First-principles data

1. W₂Al₂S₅O₃ (space group Imm2): PBEsol calculated VBM–CBM gap 0.0 eV
2. Ba₂ScRuO₆ (space group Fm3̄m): r2SCAN+SOC (remark: not the ground state) maximum local spin moment 1.984 Bohr magnetons, maximum absolute local orbital moment 0.020 Bohr magnetons; vs measured: ordered moment 2.04 μB (for Ru, 3 K, neutron powder diffraction)